compound	symmetry	system	measured	method	volume [Å³/atom]
Rh	#225	spin-unpolarized	Rh (Fm-3m): volume 13.75 Å³/atom (diffraction)	r²SCAN+rVV10	13.6
PbBi4S7	#8	-	-	r²SCAN+rVV10	25.9
LiMnTiO4	#95	-	-	r²SCAN+U	10.6
GeAs4Se7	#164	-	-	r²SCAN+rVV10	22.9